PET-MAD-S 1.6+D3(BJ) (machine-learned potential) gives triclinic C$_{7}$H$_{10}$N$_{2}$O$_{2}$ (P$\bar{1}$) a volume of 8.3 Å³/atom. As measured, C7H10N2O2 (P-1) has a volume of 9.08 Å³/atom (diffraction).
r2SCAN+D4 predicts that carbon dioxide-III (2 GPa) has a volume of 12.1 Å³/atom. In the lab, CO2 (Pa-3) at ambient pressure shows a volume of 14.82 Å³/atom (150 K, diffraction).
PBEsol+D3(BJ) gives SrAu2Sn2 (P4/nmm) a volume of 23.6 Å³/atom.
r²SCAN predicts that chalcopyrite CuBSe$_{2}$ (ε$_{biax}$ = -1.5% in the (001) plane) has a volume of 16.7 Å³/atom.
r²SCAN gives rhombohedral CdHg$_{3}$Zn$_{3}$Se$_{7}$ (R3m) a volume of 26.5 Å³/atom.
LDA predicts that CaPdPO6 (P312) has a volume of 11.0 Å³/atom.
EAM (force field) gives cubic TaPd$_{7}$ (Fm$\bar{3}$m) a volume of 15.2 Å³/atom.
PBEsol gives orthorhombic Y$_{4}$PtAl$_{3}$ (Pmm2) (ε$_{biax}$ = -4.5% in the (010) plane) a volume of 22.1 Å³/atom.
r2SCAN+rVV10 gives orthorhombic CrFCl$_{2}$ (Immm) (ε$_{biax}$ = -1% in the (001) plane) a volume of 18.4 Å³/atom.
SevenNet-0 (machine-learned potential) predicts that Cu3Ag2In (C2) (remark: doubtful: it relaxed to a cell whose proportions differ from the given one's by over 8%) has a volume of 15.7 Å³/atom.
WC predicts that monoclinic AuSn$_{4}$InSb$_{4}$ (P2) has a volume of 27.0 Å³/atom.
PBEsol gives trigonal InB$_{5}$AsSb$_{5}$ (P3m1) a volume of 19.4 Å³/atom.
BEEF-vdW predicts that monoclinic Au$_{2}$HgSiS$_{3}$Se (Cm) (remark: doubtful: it relaxed to a cell whose proportions differ from the given one's by over 8%) has a volume of 26.1 Å³/atom.
PET-OMAD-S+D3(BJ) (machine-learned potential) gives monoclinic C$_{28}$H$_{16}$S$_{2}$ (P2$_{1}$/c) (3 GPa) a volume of 8.3 Å³/atom. Experiment gives C28H16S2 (P21/c) at ambient pressure a volume of 10.14 Å³/atom (113 K, diffraction).
EAM (force field) predicts that hcp Ru (P63/mmc) (-1.5% uniaxial strain along [11-20]) has a volume of 13.5 Å³/atom. Experiment gives unstrained Ru (P63/mmc) a volume of 13.57 Å³/atom (diffraction).
PET-OMat-S (machine-learned potential) gives wurtzite lithium bromide (3 GPa) a volume of 22.7 Å³/atom. In the lab, LiBr (Fm-3m) at ambient pressure shows a volume of 20.81 Å³/atom (diffraction).